DFT results

According to DFT (PBEsol), Cd5HgSe3Te3 (Cm, No. 8) has a lowest zone-centre optic mode frequency (negative when imaginary) of 26.62 cm⁻¹.
According to optB88-vdW, the (110) facet of Ti4AgCu (P4/mmm, No. 123) (film thickness 8.2 Å) has a near-Fermi-level density of states (DOS, window half-width ≈ 0.2 eV) of 1.444 states/eV per atom.
According to DFT (r2SCAN), NbPbS2 (P6_3/mmc, No. 194) (remark: doubtful) has a near-Fermi-level density of states (DOS, window half-width ≈ 0.4 eV) of 0.324 states/eV per atom.
At the r2SCAN+D3(BJ) level, the (11-20) facet of ordered Sc0.5In0.5N (R-3m, No. 166) (film thickness 4.9 Å) shows a surface energy of 2.76 J m⁻².
According to DFT-LDA, the (100) surface of rutile SnO2 (P42/mnm) (7.1 Å film) has an ionization potential of 8.30 eV. In experiments on SnO2 (P42/mnm), the ionisation energy is 7.9 eV.
According to DFT-LDA, the (100) facet of α-CdSO4 (Pmn2_1, No. 31) (film thickness 13.0 Å) has a conduction band minimum below the vacuum level of 5.14 eV.
At the PW91 level, the (10-10) facet of NaSrAs (P-62m, No. 189) (film thickness 13.5 Å) shows an ionization potential of 2.79 eV.
According to PBE+D3, a freestanding sheet of CdI2-type MgBr2 (3L) has a conduction band minimum below the vacuum level of 2.44 eV.
According to PBE+D4, the (11-20) facet of ordered In0.5Al0.5N (P3m1, No. 156) (film thickness 6.6 Å) has a conduction band minimum below the vacuum level of 4.24 eV.
At the DFT (PBE) level, the (100) facet of CuAs2 (Pnnm, No. 58) (film thickness 11.9 Å) shows a near-Fermi-level density of states (DOS, window half-width ≈ 0.2 eV) of 0.357 states/eV per atom.
At the DFT (PBE) level, a neutral Se vacancy in NbWS2Se2 (P-6m2) (24-atom cell, from the pure elements) (remark: doubtful: it includes the strain energy of another functional's geometry) shows a formation enthalpy of 1.78 eV.
According to WC, a thin film exposing the (11-20) face of Ga2NAs (with a thickness of about 7 Å, orientation given in the ordered crystal's own axes) has an ionization potential of 4.93 eV.
At the DFT (PBE) level, La substituting for Y (site 2 of 2) in Y2TaNbO8 (C2) (1 in 4) shows a theoretical largest Eg near the Fermi energy of 3.702 eV and a theoretical occupied-unoccupied gap of 3.702 eV.
At the DFT (r2SCAN) level, the (11-20) facet of ordered Sn0.25Ge0.75 (R3m, No. 160) (6.4-Å-thick slab passivated with hydrogen) shows an ionization potential of 4.81 eV.
According to DFT (PBEsol), the (001) facet of tetragonal scheelite BiVO4 (I4_1/a, No. 88) (film thickness 5.8 Å) has an ionization potential of 7.27 eV.
According to DFT (PBEsol), the (010) facet of Ag2CuSn (P2_1/m, No. 11) (film thickness 9.1 Å) has a near-Fermi-level density of states (DOS, window half-width ≈ 0.2 eV) of 0.259 states/eV per atom.
At the DFT (PBEsol) level, the (110) facet of Ga2Cu (Fm-3m, No. 225) (film thickness 8.1 Å) shows a work function of 4.63 eV.
According to HSEsol, a sheet of SnSe2 has an ionization potential of 6.54 eV.
At the RPBE level, the (111) facet of bcc Nb (film thickness 17.9 Å) shows a work function of 3.70 eV. In the lab, it shows a work function of 4.36 eV (bcc, single crystal, (111) face).
At the PBEsol+D3(BJ) level, ordered LiMgAs0.25P0.75 (P-43m, No. 215) shows a hole effective mass (harmonic mean over directions) of 0.349 mₑ.
According to DFT (PBEsol), the (110) facet of AgCuIn4 (Cmme, No. 67) (film thickness 4.7 Å) has a surface energy of 0.73 J m⁻².
According to DFT (PBE), the (001) facet of IrO2 (Pa-3, No. 205) (film thickness 7.3 Å) (remark: doubtful: it includes the strain energy of another functional's geometry) has a surface energy of 1.86 J m⁻².
At the PET-OMAD-S (machine-learned potential) level, ordered Ta0.2Nb0.8N (Amm2, No. 38) shows a formation energy from the elements of -1.36 eV per atom.
At the DFT (PBEsol) level, the (100) facet of PtNiGe (Pmmn, No. 59) (film thickness 4.2 Å) shows a work function of 4.92 eV.
According to DFT (PBEsol), Si_P (4-fold site) in γ-P3N5 (Imm2, No. 44) (substitution level 1/12) has a theoretical largest Eg near the Fermi energy of 2.530 eV and a theoretical occupied-unoccupied gap of 0.000 eV. In the lab, P3N5 (amorphous) shows an optical gap of 5.1 eV (film, approximate value).
According to MACE-MPA-0 (machine-learned potential), TiInO3 (R3c, No. 161) has a volume of 11.8 A^3/atom.
According to PET-OMat-S (machine-learned potential), W2MoSi6 (C222, No. 21) has a volume of 13.6 A^3/atom.
At the r2SCAN+rVV10 level, a neutral Te vacancy (site 2 of 4) in WMo3Te8 (Pmm2) (24-atom cell) shows a mean outward displacement of first-shell atoms from the defect site of -0.075 Å and a maximum host-atom displacement Δr_max of 0.091 Å.
According to MS2, the (11-20) facet of LaYO3 (P3m1, No. 156) (film thickness 7.6 Å) has a conduction band minimum below the vacuum level of 1.12 eV.
According to DFT (r2SCAN), V_Cr[0] (site 2 of 2) in MoCr3B4 (Amm2, No. 38) (24-site supercell) has a near-Fermi-level density of states (DOS, window half-width ≈ 0.4 eV) of 0.508 states/eV per atom.
At the DFT (PBE) level, a freestanding sheet of rhombohedral GeSe (2L) shows a theoretical minimum direct energy gap of 1.391 eV. Experiment gives GeSe (Pnma) a smallest direct gap of 1.52 eV (nanostructure, 4 layers, diffuse reflectance).
According to DFT (r2SCAN), V_As[0] (site 1 of 5) in ordered In0.4Al0.6As (Cm, No. 8) (30-atom cell, μi = μi(pure element)) (remark: doubtful) has a formation enthalpy of 4.50 eV.